mTASK predicts that orthorhombic ThSeF2 (Pmmn) (remark: doubtful) has an electron effective mass of 3.65 electron masses.
SevenNet-l3i5 (machine-learned potential) predicts that rhombohedral Co4Ag3 (R-3m) has a formation energy of 0.23 eV per atom.
r²SCAN-L gives rhombohedral MoTi5ZrN7 (R3m) a density of states within about 0.4 eV of the Fermi level of 0.446 states/eV per atom.
PET-OMat-S (machine-learned potential) gives tetragonal Mg2Sc2Li (I4/mmm) (lattice fixed to that of Mg2Sc2Cu) a shear modulus (Hill average) of 15.74 GPa, a Young's modulus (Hill average) of 42.56 GPa, an elastic constant C11 of 74.32 GPa, an elastic constant C12 of 27.66 GPa, an elastic constant C13 of 47.82 GPa and an elastic constant C33 of 47.12 GPa.
MS1 predicts that Co2ZrSi2 (I4/mmm) has a density of states within about 0.2 eV of the Fermi level of 0.386 states/eV per atom.
MACE-MPA-0 (machine-learned potential) gives monoclinic neodymium disulfide (P21/c) a volume of 22.1 Å³ per atom. Experimentally, NdS2 (P4/nmm) has a volume of 21.65 Å³/atom (diffraction).
PBEsol+DMFT gives cubic WIrCoCu (F-43m) (under an applied pressure of 6 GPa) a calculated band gap of 0.00 eV.
DFT (PBEsol) predicts that BaPbTa2O6 (P4/mmm) has a density of states within about 0.2 eV of the Fermi level of 0.335 states/eV per atom.